Simulation summary

Formula & Space group & Method & Result & observed \\
\hline
Ba$_{4}$HfO$_{6}$ & R$\bar{3}$c & GGA-PBE & formation energy from the elements -2.85 eV atom⁻¹ & - \\
Zn$_{3}$MoN$_{4}$ & Pm & r2SCAN meta-GGA & volume 12.4 Å^3/atom & Zn3MoN4 (Pmn21): volume = 12.33 Å³/atom (295 K, diffraction) \\